Simulation summary

| crystal | space group | case | theory | remark | average electron effective mass [m_0] | measured |
|---|---|---|---|---|---|---|
| ordered Cd0.5Zn0.5S | P3m1 | (0001) plane strained biaxially by +4.5%, remaining dimensions unchanged | PBE | - | 0.13 | - |
| ZnPtO3 | Cmcm | P = 6 GPa | r²SCAN | - | 0.94 | - |
| ordered Mg0.75Zn0.25O | R-3m | (0001) plane strained biaxially by -3%, remaining dimensions unchanged | PBE | - | 0.36 | - |
| KCaZrNbO6 | F-43m | - | r²SCAN | - | 0.51 | - |
| orthorhombic GeS | - | uniaxially strained by +2% along [001], zero transverse strain | LDA | - | 0.20 | - |
| MgB2TiO6 | R-3 | - | PBEsol | doubtful | 4.06 | - |
| ordered Sn1.5Ge1.5N4 | R3 | - | PBEsol | - | 0.13 | - |
| MgH4ZnO4 | P2/m | - | PBE+D4 | - | 0.38 | - |
| ZnAlPS | R3m | - | PBEsol | - | 0.20 | - |
| rutile GeO2 | - | - | PBEsol | - | 0.21 | - |
| Ti4PdPt3Sn4 | P-43m | - | LDA | - | 1.39 | - |
| Se | P3221 | - | vdW-DF-C09 | - | 0.41 | - |
| Ba2SrTi3O9 | Cmmm | +1.2% strain applied along the [100] axis | AM05 | - | 0.56 | - |
| InGa4AlP6 | R3 | - | PBE | - | 0.15 | - |
| Ba3MgNb2O9 | P-3m1 | -3.6% uniaxial strain along [0001], other dimensions held | LDA | - | 0.66 | - |
| AuBiF4 | Cmmm | - | r²SCAN | - | 0.66 | - |
| Mg3SiGe2N6 | C2/m | - | PBEsol | doubtful | 0.43 | - |
| Li6TeO6 | R-3 | - | LDA | - | 0.76 | - |
| Sc2Ge2Te5 | P-3m1 | - | GLLB-SC | - | 0.49 | - |
| HfSnSe4 | P-3m1 | (0001)-plane biaxial strain: -0.8% | PBE+D3(BJ) | doubtful: the gap is so narrow that the bands may be inverted | 0.35 | - |
| PbSnO2 | Cmc21 | - | LDA | - | 0.27 | - |
| SnBr2 | Pnma | - | GLLB-SC | - | 1.02 | - |
| Pb2ZrTiO6 | Pmm2 | +2% strain applied along the [001] axis | LDA | - | 0.32 | - |
| CuI | P3m1 | (0001)-plane biaxial strain: +2% | r2SCAN+D3(BJ) | - | 0.23 | unstrained CuI (F-43m): electron mass 0.3 m_e (quoted handbook value) |
| tetragonal scheelite NaO4I | - | (001)-plane biaxial strain: +3% | PBE | - | 0.56 | - |
| ordered Cd0.2Zn0.8S | R3m | (10-10)-plane biaxial strain: -2.4% | PBE | - | 0.18 | - |
| BaSrHf2O6 | R3m | - | PBEsol | - | 0.47 | - |
| Sb2Te3 | Pnma | (100)-plane biaxial strain: +1% | LDA | doubtful | 0.09 | - |
| Na6O2BrI | P4/mmm | - | PBE | - | 0.29 | - |
| YInGa2O6 | R3 | - | LDA (VWN) | - | 0.27 | - |
| ordered WSe1.25Te0.75 | P3m1 | - | PBE+D3(BJ) | - | 0.45 | - |
| MgAg2SiTe4 | I-4 | - | MS2 | doubtful | 0.14 | - |